Calculated properties

formula, space group, system, measured, theory, remark, result
SrMnSi, #129, -, -, r2SCAN meta-GGA, -, net magnetic moment μ 0.76 μB per atom
CuAuLi₈, #88, -1% biaxial strain in the (001) plane, -, optPBE-vdW, -, density of electronic states g(E) within roughly 0.4 eV on either side of the Fermi level 0.370 states/eV per atom
C₄H₁₂F₄O₂Se₂Sn₂, #2, -, -, PET-OMat-S+D3(BJ) (machine-learned potential), -, V/N 11.9 Å³ per atom
LiMnAs, #129, "+1% biaxial strain in the (100) plane, other dimensions held", -, DFT-LDA, -, net magnetic moment μ 0.00 μB per atom
UNiGa, #189, -, -, SevenNet-l3i5 (machine-learned potential), -, E_f -0.31 eV atom⁻¹
BaCrS2, P4/nmm, "+3% biaxial strain in the (001) plane, other dimensions held", -, PBEsol+DMFT, -, calculated band gap E_g 0.00 eV
B2 barium selenide, -, -, BaSe (Fm-3m): volume = 35.94 Å³/atom (diffraction), PET-OMat-S+D3(BJ) (machine-learned potential), -, V/N 31.0 Å³ per atom
GdCoPbSi₂, #39, -, -, HSE06 hybrid DFT, -, V/N 18.7 Å³ per atom
BeCuGaSe₃, #9, -0.5% biaxial strain in the (001) plane, -, GLLB-SC, -, conduction-band effective mass 0.16 m_0
Sr₂MgAsPO₈, #160, -, -, HSE06 hybrid DFT, -, strong-absorption onset (α = 10 μm⁻¹) 6.964 eV; R at 589 nm 7.210 %; refractive index at a wavelength of 589 nm 1.734; k at 589 nm 0.000; refractive index at a wavelength of 193 nm 2.033; k at 193 nm 0.047
Cu₂Cr₃TaS₈, #166, -, -, r2SCAN+rVV10, not the ground state, V/N 17.4 Å³ per atom
C₇H₁₁NO₅, #2, -2% uniaxial strain along [010], "unstrained C7H11NO5 (P-1): volume = 9.05 Å³/atom (295 K, diffraction)", SevenNet-l3i5+D3(BJ) (machine-learned potential), -, V/N 8.4 Å³ per atom
α-tungsten trioxide, #130, -, WO3 (P21/c): band gap = 2.8 eV (approximate), DFT (PBEsol), doubtful: the cell's symmetry or starting geometry may have kept it from a lower structure, calculated band gap E_g 0.54 eV
MnIr₃O₈, #166, -, -, DFT-LDA, -, calculated band gap E_g 0.00 eV
Ti₂Co₃Al, #166, -, -, r2SCAN meta-GGA, -, density of electronic states g(E) within roughly 0.2 eV on either side of the Fermi level 0.855 states/eV per atom; Voigt–Reuss–Hill shear modulus 105.8 GPa; modulus of elasticity (Hill average) 269.6 GPa; stiffness matrix element C11 370.7 GPa; stiffness matrix element C12 107.3 GPa; stiffness matrix element C13 123.7 GPa
C₆H₁₀Cl₄N₄Pt, #2, at 2 GPa, -, HSE06+D3, -, calculated smallest valence-to-conduction band gap at the same k-point 4.029 eV